Calculated properties

[HSE06@PBE] Zr3Se2S4 in #2, 2D sheet, layer count 2: ionization potential (IP) = 6.62 eV
[PBEsol] wurtzite magnesium telluride, (10-10) surface, d_slab = 4.0 Å: ionization potential (IP) = 5.88 eV
[r²SCAN] GST124 (GeSb2Te4) in #160, 2D sheet, layer count 2 (remark: doubtful): ionization potential (IP) = 5.19 eV
[PBEsol] c-boron nitride, (110) surface, d_slab = 6.4 Å: ionization potential (IP) = 6.55 eV
[LDA] CsCl-type CsI in Pm-3m, (110) surface, 6.4 Å film: ionization potential (IP) = 5.21 eV [expt.: CsI (Pm-3m): ionisation energy 6.4 eV (photoemission threshold)]
[LDA] InGaSeTe in P3m1, sheet, 3 layers (remark: doubtful): ionization potential (IP) = 5.10 eV
[HSE06] B4P3N, 2D sheet: ionization potential (IP) = 5.65 eV
[LDA] indium arsenide (InAs), slab model of the (110) surface, about 11 Å thick, with antimony in place of the outermost arsenic: ionization potential (IP) = 4.57 eV
[BLYP] Sc2AlInN4 in Cm, (010) surface, 7.8 Å film: ionization potential (IP) = 3.50 eV
[PBE] SnSi2 in Imm2, (010) surface, 12.4 Å film, hydrogen-capped: ionization potential (IP) = 4.49 eV
[PBE+D3] gallium oxide (Ga2O3) in #148, (11-20) surface, d_slab = 7.6 Å: ionization potential (IP) = 7.73 eV
[PBEsol] InGaAlAs3 in P3m1, (11-20) surface, 6.2 Å film: ionization potential (IP) = 5.13 eV
[LDA] wurtzite ZnTe in P63mc, (11-20) surface, 4.4 Å film: ionization potential (IP) = 5.81 eV [expt.: ZnTe (F-43m): ionisation energy 5.79 eV]
[PBEsol] silicon (Si), (111) surface, 12.6 Å thick hydrogen-passivated film: ionization potential (IP) = 4.72 eV
[MS2] WSSe in R3m, sheet, 4 layers (remark: doubtful): ionization potential (IP) = 5.76 eV
[PBE] ordered CdS0.5Se0.5 in #156, (11-20) surface, d_slab = 8.6 Å: ionization potential (IP) = 5.97 eV
[HSE06@PBE] NaLiAl2O4 in #12, (010) surface, d_slab = 4.3 Å: ionization potential (IP) = 6.26 eV
[r²SCAN+D4] α-cristobalite silica in #96, (001) surface, d_slab = 5.3 Å: ionization potential (IP) = 8.05 eV [expt.: SiO2 (amorphous): ionisation energy 9.4 eV]
[PBEsol] Zn5SSe3Te in #44, (010) surface, d_slab = 8.0 Å: ionization potential (IP) = 5.28 eV
[PBE+D3] ordered Mg0.5Zn0.5O in #156, (11-20) surface, d_slab = 4.9 Å: ionization potential (IP) = 5.33 eV
[PBE+D3(BJ)] rhombohedral antimony selenide in #166, 2D sheet, layer count 3: ionization potential (IP) = 5.08 eV [expt.: Sb2Se3 (orthorhombic, Pbnm setting, Pnma): ionisation energy 5.13 eV ((100) face, XPS valence band edge and secondary electron cut-off)]
[PBE] ordered Ga0.5Al0.5P in #160, (11-20) surface, d_slab = 7.8 Å: ionization potential (IP) = 5.58 eV
[PBEsol] CdI2-type hafnium disulfide, 2D sheet, layer count 3: ionization potential (IP) = 6.39 eV
[PBEsol] BaZnF4 in Cmc21, (110) surface, 4.0 Å film: ionization potential (IP) = 6.88 eV
[HSE06@PBE] rock-salt lead telluride, (001) surface, d_slab = 12.9 Å: ionization potential (IP) = 4.77 eV [expt.: PbTe (Fm-3m): ionisation energy 5 eV (photoemission threshold)]
[PBEsol] 4H-silicon carbide, (10-10) surface, 10.7 Å thick hydrogen-passivated film: ionization potential (IP) = 4.97 eV
[PBE] MgCd3S2Se2 in #8, (010) surface, d_slab = 8.4 Å: ionization potential (IP) = 6.02 eV
[HSE06@PBE] In4Ga2TeSe5 in Cm, sheet, 1 layer: ionization potential (IP) = 5.93 eV
[rev-vdW-DF2] 2H-molybdenum ditelluride, 2D sheet, layer count 2: ionization potential (IP) = 5.03 eV [expt.: MoTe2 (P63/mmc): ionisation energy 4.9 eV ((0001) face, photoemission)]
[HSE06@PBE] CsO3Cl in #31, (100) surface, d_slab = 9.8 Å: ionization potential (IP) = 7.33 eV
[HSE06@PBE] Li2TaNbO6 in #148, (11-20) surface, d_slab = 10.4 Å (remark: doubtful: the cells may differ in a second way, such as a distortion that only some of them made, so their differences needn't come from the stated change): ionization potential (IP) = 8.02 eV
[PBE] Mg5ZnO6 in C2/m, (100) surface, 12.7 Å film: ionization potential (IP) = 5.26 eV